crystal  space group  case  observed  functional  remark  result
MgZn3Se2Te2  P3m1, no. 156  at 2 GPa  -  PET-OMat-S+D3(BJ) (machine-learned potential)  -  volume 25.5 Å³ per atom
Sc4Se3STe2  C2, no. 5  -2% biaxial strain in the (010) plane  -  r2SCAN  -  longest distance from Te to its first shell of neighbours 2.913 Å; strain normal to the (010) plane 1.615 %
Cd3Zn3S2Se4  P3m1, no. 156  +1.6% uniaxial strain along [1-100]  -  PBEsol  -  volume 24.2 Å³ per atom
YScSn  P4/nmm, no. 129  -  -  PBEsol  -  calculated band gap 0.00 eV
NaCl-type gallium mononitride  -  -  GaN (wurtzite, P63mc): band gap 3.5 eV  HISS  -  calculated band gap 2.69 eV
InAl3P3As  Amm2, no. 38  at 0.5 GPa  -  PBEsol  -  calculated band gap 0.80 eV
LuInV2O8  I-4m2, no. 119  -  -  HSE06  -  calculated smallest direct gap 4.285 eV
CdAl2Te4  P-42m, no. 111  -  -  PBEsol  -  static dielectric constant 11.0
CdZn3S3Se  P3m1, no. 156  -  -  Stillinger-Weber (force field)  without LO-TO splitting  highest zone-center phonon 453 cm⁻¹
RhAlBr6  C2, no. 5  -  -  rVV10  -  bulk modulus 23 GPa
hafnium zirconate  Cmmm, no. 65  -  -  revM06  -  calculated smallest direct gap 7.393 eV
Ag2ZnTiS2Te2  Fmm2, no. 42  -  -  PBEsol  without LO-TO splitting  highest zone-center phonon 392 cm⁻¹